According to HSE06@PBE, Bi2Cs3Br9 [P-3m1] (under uniaxial strain of +4.5% in the [1-100] direction, other dimensions fixed) has a theoretical band gap of 3.16 eV. As measured, unstrained Bi2Cs3Br9 (P-3m1) has a band gap of 2.5 eV. According to DFT (PBE), Sn3S4Se2 [P-3m1] (remark: doubtful) has a hole mass (harmonic mean over directions) of 0.602 m_e. At the DFT (PBE) level, Ga2WB2 [Imm2] (-2.4% biaxial strain in (100), no Poisson relaxation) shows a mean in-plane stress, positive in tension of -10.96 GPa. According to DFT-LDA, tetragonal TiBaO3 [P4mm] has a volume of 12.3 Å³/atom. Experiment gives it a volume of 12.86 Å³/atom (diffraction).